Task: estimate the DFT-LDA result for rock-salt Al0.75Sc0.25N doped with 4.17 at.% La (cation basis) (stress-free, Al34Sc12La2N48 SQS supercell, one configuration) (remark: not checked against measurements).
Answer: cell length a 4.211 angstrom

Task: estimate the r2SCAN+rVV10 result for perovskite-type SrHfO3 incorporating 1 Al on the Hf sublattice and 1 H in the interstices per 8 formula units (most stable configuration found, fully relaxed, P1 symmetry, pseudocubic a ≤ b ≤ c) (remark: not checked against measurements).
Answer: a-axis length 4.017 angstrom, cell parameter along the b axis 4.043 angstrom, c-axis length 4.079 angstrom, V per formula unit 66.25 Å^3, average M–X–M angle between connected octahedra 160.8 degrees and largest departure of a unit-cell angle from 90° 0.1 degrees

Q: What does DFT-LDA give for Ti-site-substituted SrTiO3 in the perovskite structure (1 Hf per 4 f.u.) (P1 phase in a (001) film epitaxially constrained to the SrMoO3 lattice, referred to pseudocubic axes a ≤ b) (remark: not checked against measurements; for one orientation of the dopants)?
A: The a-axis length is 3.919 angstrom, the cell parameter along the b axis is 3.919 angstrom, the c-axis length is 3.910 angstrom, the V per formula unit is 60.05 Å^3, the average M–X–M angle between connected octahedra is 165.5 degrees and the largest departure of a unit-cell angle from 90° is 0.2 degrees.

Q: What does hybrid DFT (HSE06) give for In-doped wurtzite GaN with In on 50% of cation sites (stress-free, Ga24In24N48 SQS supercell, one configuration) (remark: not checked against measurements)?
A: The cell length a is 3.361 angstrom and the unit-cell parameter c is 5.433 angstrom.

Q: What does DFT-LDA give for polar orthorhombic HfO2 (space group 29) with a cation-site Ce fraction of 6.25% (stress-free, Hf30Ce2O64 SQS supercell, one configuration)?
A: The cell length a is 5.200 angstrom, the unit-cell edge b is 5.006 angstrom and the unit-cell parameter c is 5.027 angstrom.

Q: What does DFT (r2SCAN) give for Zr3Au2Al (No. 227)?
A: The cell length a is 12.363 angstrom.
In experiments on Zr3Au2Al (Fd-3m), a = 12.27 Å (Ti2Ni type, sample almost single phase, X-ray powder diffraction).

Task: estimate the RPBE result for CaCu5-type YCu5 (No. 191).
Answer: cell length a 5.1052 angstrom and c-axis length 4.1388 angstrom
In the lab, it shows a = 5.005, c = 4.097 Å (diffraction).

Q: What does DFT (r2SCAN) give for the layered hexagonal polymorph of GaN (kept unbuckled) with scandium on 25% of all metal sites and every other basal plane left dopant-free (no external stress, supercell composition Ga36Sc12N48)?
A: The cell length a is 3.430 angstrom and the unit-cell parameter c is 4.558 angstrom.

Q: What does hybrid DFT (HSE06) give for Zn-Si co-doped wurtzite GaN with 16.7% Zn and 16.7% Si on the cation sites (stress-free, Ga32Zn8Si8N48 SQS supercell, one configuration) (remark: not checked against measurements)?
A: The cell length a is 3.157 angstrom and the unit-cell parameter c is 5.131 angstrom.

Q: What does hybrid DFT (HSE06) give for Sr-doped polar orthorhombic HfO2 (Pca2₁) with Sr on 3.12% of cation sites and charge-compensating vacancies on 1.56% of O sites (stress-free, Hf31SrO63 SQS supercell, one configuration) (remark: not checked against measurements)?
A: The cell length a is 5.257 angstrom, the unit-cell edge b is 5.041 angstrom and the unit-cell parameter c is 5.085 angstrom.

Q: What does DFT-LDA give for Al0.75Sc0.25N with 6.25% cation-site Ge doping compensated by 2.08% cation-site vacancies in the layered-hexagonal (h-BN-type) phase, layers held planar (stress-free, Al32Sc12Ge3N48 SQS supercell, one configuration) (remark: not checked against measurements)?
A: The cell length a is 3.376 angstrom and the unit-cell parameter c is 4.226 angstrom.

Task: estimate the DFT-LDA result for Ca-doped wurtzite Al0.75Sc0.25N with 6.25% cation substitution and compensating N vacancies on 2.08% of N sites (stress-free, Al33Sc12Ca3N47 SQS supercell, one configuration) (remark: not checked against measurements).
Answer: cell length a 3.259 angstrom and unit-cell parameter c 4.893 angstrom

Task: estimate the hybrid DFT (HSE06) result for B-Gd co-doped wurtzite AlN with 16.7% B and 16.7% Gd on the cation sites (stress-free, Al32B8Gd8N48 SQS supercell, one configuration) (remark: not checked against measurements).
Answer: cell length a 3.233 angstrom and unit-cell parameter c 4.884 angstrom

Task: estimate the DFT-LDA result for wurtzite AlN with Be on 8.33% of the cation sites and Zr on 8.33% of the cation sites (stress-free, one quasi-random Al40Be4Zr4N48 cell) (remark: not checked against measurements).
Answer: cell length a 3.119 angstrom and unit-cell parameter c 4.911 angstrom

Task: estimate the r2SCAN+rVV10 result for SrHfO3 with the perovskite structure (film orientation: (111), biaxial strain: +2%, SG: P21/c, axes: pseudocubic, a ≤ b ≤ c) (remark: not checked against measurements).
Answer: a-axis length 4.108 angstrom, cell parameter along the b axis 4.108 angstrom, c-axis length 4.113 angstrom, V per formula unit 69.36 Å^3, average M–X–M angle between connected octahedra 158.3 degrees and largest departure of a unit-cell angle from 90° 1.4 degrees

Q: What does DFT (PBEsol) give for Mg-Zr co-doped wurtzite AlN with 16.7% Mg and 16.7% Zr on the cation sites ((0001) film, equibiaxial strain -2%, one SQS realization, cell contents Al32Mg8Zr8N48) (remark: not checked against measurements)?
A: The cell length a is 3.186 angstrom and the unit-cell parameter c is 5.140 angstrom.

Task: estimate the r2SCAN+rVV10 result for anatase TiO2 with 1 La for Ti and 1 V for Ti in 8 formula units (lowest arrangement found, stress-free, space group Cm, the ideal anatase cell's axes a ≤ b) (remark: not checked against measurements; functionals give different space groups).
Answer: a-axis length 3.724 angstrom, cell parameter along the b axis 3.815 angstrom, c-axis length 10.556 angstrom, V per formula unit 37.47 Å^3 and largest departure of a unit-cell angle from 90° 1.8 degrees

Q: What does DFT (PBEsol) give for KNbO3 with the perovskite structure ((001) epilayer, +1% equibiaxial strain, Amm2, pseudocubic axes chosen so that a ≤ b) (remark: not checked against measurements)?
A: The a-axis length is 4.045 angstrom, the cell parameter along the b axis is 4.045 angstrom, the c-axis length is 3.953 angstrom, the V per formula unit is 64.68 Å^3 and the average M–X–M angle between connected octahedra is 171.4 degrees.

Task: estimate the DFT-LDA result for wurtzite AlN with Mg on 8.33% of the cation sites and Ge on 8.33% of the cation sites (stress-free, one quasi-random Al40Mg4Ge4N48 cell) (remark: not checked against measurements).
Answer: cell length a 3.109 angstrom and unit-cell parameter c 4.980 angstrom

Task: estimate the DFT-LDA result for KTaO3 with the perovskite structure ((001) epitaxial film at a biaxial misfit strain of -1%, P4mm phase, pseudocubic axes chosen so that a ≤ b) (remark: not checked against measurements).
Answer: a-axis length 3.918 angstrom, cell parameter along the b axis 3.918 angstrom, c-axis length 3.973 angstrom, V per formula unit 60.98 Å^3 and average M–X–M angle between connected octahedra 178.8 degrees

Q: What does DFT (r2SCAN) give for Sr-doped polar orthorhombic Hf0.5Zr0.5O2 (Pca2₁) with Sr on 3.12% of cation sites and charge-compensating vacancies on 1.56% of O sites ((111) film, equibiaxial strain 0%, one SQS realization, cell contents Zr16Hf15SrO63) (remark: not checked against measurements)?
A: The cell length a is 5.275 angstrom, the unit-cell edge b is 5.060 angstrom and the unit-cell parameter c is 5.102 angstrom.

Q: What does DFT (r2SCAN) give for pyrite-type CuSe2?
A: The cell length a is 6.131 angstrom.
When it is measured, a = 6.116 Å (krutaite).

Task: estimate the DFT (r2SCAN) result for rock salt Al0.75Sc0.25N with Mg on 4.17% of the cation sites and O on 4.17% of the anion sites (stress-free, one quasi-random Al34Sc12Mg2N46O2 cell) (remark: not checked against measurements).
Answer: cell length a 4.184 angstrom

Task: estimate the DFT-LDA result for In-doped wurtzite AlN with In on 16.7% of cation sites ((0001) film, equibiaxial strain -3%, one SQS realization, cell contents Al40In8N48) (remark: not checked against measurements).
Answer: cell length a 3.059 angstrom and unit-cell parameter c 5.163 angstrom